Computed values

CaF2-type CoSi2, [001], [110] shear strain component = +3% by GFN1-xTB (tight binding) -> energy difference ΔE with respect to the unstrained lattice 2.247 meV per atom, shear stress τ 1.661 GPa
Au2In6Sn (space group P-3m1) by LAK (remark: doubtful) -> electronic density of states near the Fermi level (within about 0.4 eV) 0.296 states/eV per atom
Mg2Cd2ZnHgTe6 (space group C2) by B3LYP -> calculated min. direct gap 1.966 eV
Ge3Si (space group P3m1), +1.5% biaxial strain in the (0001) plane by GFN1-xTB (tight binding) (remark: without LO-TO splitting) -> highest Γ-point phonon frequency 309 cm^-1
ordered Ca0.5Sr0.5SnO3 (space group P4/mmm) by r2SCAN -> volume 13 Å³/atom
wurtzite AlN (space group P63mc), at 9 GPa by r2SCAN+D4 -> volume 10 Å³/atom [experiment: AlN (P63mc) at ambient pressure: volume 10.43 Å³/atom (diffraction)]
ordered Ba0.5Sr0.5Ga2Te4 (space group C2) by PET-OMat-S (machine-learned potential) -> bulk modulus B0 21 GPa
Sr4Gd2Pt6O13 (space group Fmmm) by PBE+U -> net magnetic moment μ 0.6 Bohr magnetons per atom
Zn2InAlO5 (space group P63/mmc), +2% biaxial strain in the (0001) plane by LDA -> energy difference ΔE with respect to the unstrained lattice 7.377 meV per atom, average in-plane normal stress (+ tensile, − compressive) 5.481 GPa
Ag2CuIn (space group P3m1), +0.75% (0001) biaxial strain by PBEsol -> cell parameter a 2.998 Å, lattice parameter c 17.54 Å, density 9.589 g/cm^3, mean NN distance 2.726 Å, d_min(Cu–first shell) 2.469 Å, longest Cu–neighbour distance in the first coordination sphere 2.998 Å
Nb5Pt3Si8 (space group Pm) by r2SCAN -> volume 15 Å³/atom
Co2ZrSn2 (space group I4/mmm) by MACE-MPA-0 (machine-learned potential) -> elastic tensor component C11 115.4 GPa, elastic tensor component C12 128.5 GPa, elastic tensor component C13 110.8 GPa, elastic tensor component C33 151.5 GPa, elastic tensor component C44 37.04 GPa